Simulation summary

Te2MoO9 (Cmmm) by PW91 -> volume 15.0 Å³ per atom
NbTiCa2O6 (P4/mmm) by GGA-PBE (remark: doubtful: it includes the strain energy of another functional's geometry) -> formation energy -3.00 eV per atom
ordered Ta0.5Nb2.5Mo3Al2 (C2), (001) plane strained biaxially by +1.2% by vdW-DF (remark: doubtful) -> density of states within about 0.4 eV of the Fermi level 0.869 states/eV per atom
Sn (Fm-3m), -1.2% uniaxial strain along [111] by PW91 -> density of states within about 0.2 eV of the Fermi level 0.529 states/eV per atom, mean Fermi velocity 14.91 10⁵ m/s
Mo3Ni2Si10 (I4/mmm) by GGA-PBE -> density 5.180 g/cm³, mean distance to the nearest neighbour 2.413 Å, lattice constant a 3.559 Å, lattice constant c 34.73 Å, mean distance from the Mo site to its 8 nearest neighbours 2.588 Å
wurtzite GaP (P63mc), +1.5% uniaxial strain along [1-100], other dimensions held by GGA-PBEsol -> computed smallest direct gap 1.137 eV [expt.: GaP (P63mc): band gap 2.19 eV (nanostructure, film, 10 K, photoluminescence excitation)]
Ta2O5 (Pmmn), +0.75% biaxial strain in the (001) plane by LDA (remark: doubtful: it includes the strain energy of another functional's geometry) -> energy relative to the unstrained cell 4.841 meV/atom
EuZn2PAs (P3m1), +3.6% shear strain between [11-20] and [1-100] by revPBE -> net magnetic moment 1.39 μB per atom
Al8C4S3O (R3m) by GGA-PBEsol -> lattice constant a 6.761 Å, lattice constant c 18.02 Å, density 2.626 g/cm³, mean distance to the nearest neighbour 1.992 Å, shortest distance from Al to its first shell of neighbours 1.878 Å, longest distance from Al to its first shell of neighbours 1.994 Å
ordered Ge0.5Sn0.5O2 (Cmmm) by GGA-PBEsol -> computed band gap 0.97 eV
InCuP2Se6, atomically thin sheet, +2% uniaxial strain along the shortest lattice vector by HSE06 -> ionization potential 5.76 eV
Ti5Zr (P-6m2), uniaxial ε_[11-20] = +3%, ε⊥ = 0 by GGA-PBEsol -> density of states within about 0.2 eV of the Fermi level 1.087 states/eV per atom, energy relative to the unstrained cell 8.065 meV/atom, uniaxial stress, positive in tension 4.529 GPa
Ni3Sn2Bi2 (Cm), -1% biaxial strain in the (010) plane by MACE-MPA-0 (machine-learned potential) -> energy relative to the unstrained cell 1.378 meV/atom, mean in-plane stress, positive in tension -1.139 GPa
ordered Sn0.2Si0.8C (P3m1), under uniaxial strain of +1.5% in the [11-20] direction by HSE06@PBE -> computed band gap 1.73 eV
ordered WGe0.25Si1.75 (Amm2), at p = 2 GPa by MACE-MPA-0 (machine-learned potential) -> volume 13.6 Å³ per atom
AgRe (Pm-3m) by PET-OMat-S (machine-learned potential) (remark: without LO-TO splitting) -> highest zone-center phonon frequency 194 cm⁻¹
CuFe2Sn2 (Pmma) by GGA-PBE -> volume 16.4 Å³ per atom
B2 RhMn by LAK -> density of states within about 0.2 eV of the Fermi level 0.998 states/eV per atom, mean Fermi velocity 3.696 10⁵ m/s, spin polarisation near the Fermi level 50.69 %, largest spin moment on one atom 3.868 μB [expt.: RhMn (tetragonal CuAu (L1_0) type, P4/mmm): ordered moment 2.3 μB (for Mn, 77 K, neutron diffraction)]
SnO (Fm-3m) by rev-vdW-DF2 -> density 6.786 g/cm³, mean distance to the nearest neighbour 2.545 Å, lattice constant a 5.090 Å, shortest distance from Sn to another atom 2.545 Å [expt.: SnO (tetragonal, PbO (red) type, P4/nmm): density 6.4 g/cm³ (X-ray)]
ordered Sn0.5Ge0.5Se0.875Te0.125 (Pm), under uniaxial strain of +3% in the [100] direction by rVV10 -> energy relative to the unstrained cell 1.422 meV/atom, uniaxial stress, positive in tension 0.538 GPa
NbHfSrBaO6 (P4/nmm) by MACE-MPA-0 (machine-learned potential) -> highest zone-centre vibration of the computed cell 707.9 cm⁻¹, energy relative to the F-43m order -3.107 meV/atom
VC (Fm-3m), on the lattice of TiC by WC -> density of states within about 0.2 eV of the Fermi level 0.660 states/eV per atom, mean Fermi velocity 4.157 10⁵ m/s
ordered AlP0.5As0.5 (P213) by PET-OMAD-S (machine-learned potential) -> Vickers hardness (empirical estimate) 6.156 GPa, longitudinal speed of sound in a polycrystal 6.176 km/s, transverse speed of sound in a polycrystal 3.485 km/s, elastic Debye temperature 426.8 K
FeRuBi2O6 (R3) by revTPSS -> net magnetic moment 0.40 μB per atom
AlGaInP3 (P3m1) by GGA-PBEsol -> computed band gap 0.90 eV
wurtzite BP by GFN1-xTB (tight binding) -> shear modulus (Hill average) 137.0 GPa, Young's modulus (Hill average) 321.0 GPa, elastic constant C11 360.8 GPa, elastic constant C12 76.54 GPa, elastic constant C13 43.20 GPa, elastic constant C33 417.6 GPa [expt.: BP (F-43m): shear modulus 136 GPa, Young's modulus 324 GPa]
ordered Hf0.5Zr0.5C (P4/mmm), lattice parameters set to HfTiC2 values by LDA -> density of states within about 0.2 eV of the Fermi level 0.135 states/eV per atom
AlScIn4N6 (P3m1), at p = 10 GPa by LDA -> volume 13.4 Å³ per atom
AlIn2N3 (P-3m1) by GGA-PBEsol (remark: without LO-TO splitting) -> highest zone-center phonon frequency 604 cm⁻¹
ordered Ga0.6Al0.4Sb (R3m) by GGA-PBEsol -> volume 28.9 Å³ per atom
Zn2C (Fm-3m) by AM05 (remark: without LO-TO splitting) -> highest zone-center phonon frequency 267 cm⁻¹
SnC (P63mc) by GGA-PBEsol -> volume 15.9 Å³ per atom